{"compound": "In4Ga4P5As3", "space_group": "Cm", "system": "Cm order with 58% unlike pairs", "method": "DFT (LDA)", "atomic volume [Å³ per atom]": 23.4}
{"compound": "AgTlSe", "space_group": "Pnma", "method": "DFT-PBEsol", "atomic volume [Å³ per atom]": 23.4, "lab value": "volume 25.11 Å³/atom (diffraction)"}
{"compound": "ordered Sc0.25Ga0.25Al0.5N", "space_group": "Cm", "method": "DFT-PBEsol", "atomic volume [Å³ per atom]": 11.7}
{"compound": "TaNbO5", "space_group": "P2/m", "system": "-1.2% biaxial strain parallel to (001)", "method": "DFT-PBEsol", "atomic volume [Å³ per atom]": 16.9}
{"compound": "KTlO2", "space_group": "R-3m", "method": "DFT-PBE", "atomic volume [Å³ per atom]": 16.4}
{"compound": "TiTaCo6", "space_group": "P4/mmm", "method": "EAM (force field)", "atomic volume [Å³ per atom]": 12.5}
{"compound": "ordered VGe0.5Sn0.5", "space_group": "P3m1", "method": "PET-OMat-S (machine-learned potential)", "atomic volume [Å³ per atom]": 19.4}
{"compound": "ordered Hf0.25Ti0.75O2", "space_group": "C222", "system": "at a pressure of 16 GPa", "method": "RPBE", "atomic volume [Å³ per atom]": 11.6}
{"compound": "ordered Hf0.25Zr0.5Ti0.25O2", "space_group": "I-42m", "method": "SevenNet-l3i5+D3(BJ) (machine-learned potential)", "atomic volume [Å³ per atom]": 11.1}
{"compound": "HfRh3", "space_group": "Pm-3m", "method": "rev-vdW-DF2", "atomic volume [Å³ per atom]": 15.2, "lab value": "volume 14.96 Å³/atom (diffraction)"}
{"compound": "Li5SbO5", "space_group": "C2/m", "system": "under uniaxial strain of +3% in the [001] direction", "method": "DFT-PBE", "atomic volume [Å³ per atom]": 10.6, "lab value": "unstrained Li5SbO5 (C2/m): volume 9.64 Å³/atom (diffraction)"}
{"compound": "Ti4NbN5", "space_group": "R-3m", "system": "-1.6% uniaxial strain along [0001]", "method": "DFT-PBEsol", "atomic volume [Å³ per atom]": 9.5}
{"compound": "body-centered cubic Ni", "method": "DFT-PBE", "atomic volume [Å³ per atom]": 11.0, "lab value": "Ni (Fm-3m): volume 10.94 Å³/atom (293 K, diffraction)"}
{"compound": "Pt3AgCuIn", "space_group": "P-6m2", "system": "at 2.5 GPa", "method": "DFT-PBEsol", "atomic volume [Å³ per atom]": 15.4}
{"compound": "ZrNbN2", "space_group": "P4/mmm", "system": "+2.4% biaxial strain parallel to (001)", "method": "DFT-r2SCAN", "atomic volume [Å³ per atom]": 11.8}
{"compound": "AlSbP2Cl2", "space_group": "P2/m", "method": "SevenNet-l3i5 (machine-learned potential)", "remark": "doubtful: it relaxed to a cell whose proportions differ from the given one's by over 8%", "atomic volume [Å³ per atom]": 21.7}
{"compound": "ZnSnF6", "space_group": "Pm", "system": "+2% biaxial strain parallel to (100)", "method": "SevenNet-0+D3(BJ) (machine-learned potential)", "atomic volume [Å³ per atom]": 13.5, "lab value": "unstrained ZnSnF6 (R-3): volume 13.55 Å³/atom (diffraction)"}
{"compound": "TiGeC2", "space_group": "P6_3mc", "method": "PET-OMat-S+D3(BJ) (machine-learned potential)", "atomic volume [Å³ per atom]": 12.6}
{"compound": "LuInN2", "space_group": "P4/mmm", "method": "PBEsol+D3(BJ)", "atomic volume [Å³ per atom]": 12.7}
{"compound": "CsHgVF6", "space_group": "Imma", "method": "PBE+U", "atomic volume [Å³ per atom]": 18.2}
{"compound": "In5AlSb6", "space_group": "P3m1", "method": "DFT-r2SCAN", "atomic volume [Å³ per atom]": 34.2}
{"compound": "Co2Si-type Ni2Ge", "system": "+1.5% biaxial strain parallel to (010)", "method": "CHGNet 0.3.0 (machine-learned potential)", "atomic volume [Å³ per atom]": 12.0}
{"compound": "rutile TaO2", "method": "DFT-PBE", "atomic volume [Å³ per atom]": 11.8, "lab value": "TaO2 (I41/a): volume 11.31 Å³/atom (diffraction)"}
{"compound": "monoclinic KO3Cl", "space_group": "P2_1/m", "method": "DFT (LDA)", "atomic volume [Å³ per atom]": 15.6, "lab value": "volume 17.05 Å³/atom (diffraction)"}
{"compound": "CSi2", "space_group": "Imma", "method": "DFT (LDA)", "atomic volume [Å³ per atom]": 11.9}
{"compound": "Si2GeO6", "space_group": "C222", "system": "-1% biaxial strain parallel to (001)", "method": "rigid-ion Morse (force field)", "atomic volume [Å³ per atom]": 14.8}
{"compound": "NiAg9Al2", "space_group": "P-3m1", "system": "at a pressure of 2.5 GPa", "method": "DFT-PBEsol", "atomic volume [Å³ per atom]": 15.6}
{"compound": "K2AgF4", "space_group": "Cmmm", "method": "DFT-PBE", "atomic volume [Å³ per atom]": 19.7, "lab value": "K2AgF4 (Cmce): volume 17.95 Å³/atom (200 K, diffraction)"}
{"compound": "Ba3ZrNb2O9", "space_group": "P-3m1", "method": "DFT-PBE", "atomic volume [Å³ per atom]": 14.3}
{"compound": "GeSiN2O", "space_group": "P21", "system": "+2.4% biaxial strain in the (001) plane", "method": "PET-OMat-S (machine-learned potential)", "atomic volume [Å³ per atom]": 13.6}
{"compound": "ordered SnSSe0.75Te0.25", "space_group": "P3m1", "system": "under uniaxial strain of -1% in the [11-20] direction", "method": "PBE+D3(BJ)", "atomic volume [Å³ per atom]": 24.5}
{"compound": "Bi4SSeTe4", "space_group": "C2/m", "system": "at 4 GPa", "method": "PET-OMAD-S+D3(BJ) (machine-learned potential)", "atomic volume [Å³ per atom]": 27.3}